First-principles data

When Zr$_{4}$TaC$_{5}$ (I4/mmm) is calculated with DFT-PBEsol, the volume is 12.3 Å³/atom.
Measurements on BiFeO3 (R3c) find a volume of 12.48 Å³/atom (diffraction). We ran DFT-PBEsol on BiFeO$_{3}$ (R3c) (AFM stacking of FM (0001) layers) and found that its volume is 12.1 Å³/atom.
When Ti$_{2}$SeS (Pmm2) (biaxial ε$_{∥}$ = +3.6%, (010) plane) is calculated with GFN1-xTB (tight binding), the volume is 17.8 Å³/atom.
When ScTaInC (P6$_{3}$mc) (biaxial ε$_{∥}$ = +0.8%, (0001) plane) is calculated with PET-OMAD-S (machine-learned potential), the volume is 16.4 Å³/atom.
When Sn$_{3}$GeSi$_{2}$N$_{8}$ (Pm) (biaxial ε$_{∥}$ = -2.4%, (001) plane) is calculated with DFT-PBEsol, the volume is 13.0 Å³/atom.
We ran DFT-PBEsol on Cs$_{2}$PNO$_{6}$ (Pm) (biaxial ε$_{∥}$ = -2%, (100) plane) and found that its volume is 22.0 Å³/atom.
When HfTaSi$_{4}$ (Amm2) is calculated with PET-OMAD-S (machine-learned potential), the volume is 15.2 Å³/atom.
When luzonite Ga$_{3}$AlAs$_{4}$ (P$\bar{4}$3m) (under 4 GPa) is calculated with PET-OMAD-S (machine-learned potential), the volume is 21.6 Å³/atom.
We ran PBE+U on Ba$_{2}$CrSeO$_{6}$ (Fm$\bar{3}$m) and found that its volume is 13.2 Å³/atom.
We ran PET-OMat-S (machine-learned potential) on LaZrCoAu (Amm2) and found that its volume is 21.6 Å³/atom.
When SnGe$_{3}$Si$_{8}$ (P3m1) (biaxial ε$_{∥}$ = -2.4%, (0001) plane) is calculated with GFN1-xTB (tight binding), the volume is 22.5 Å³/atom.
We ran r2SCAN+rVV10 on TiNbVN$_{3}$ (Imm2) (+3% [100] uniaxial strain) (remark: doubtful) and found that its volume is 9.9 Å³/atom.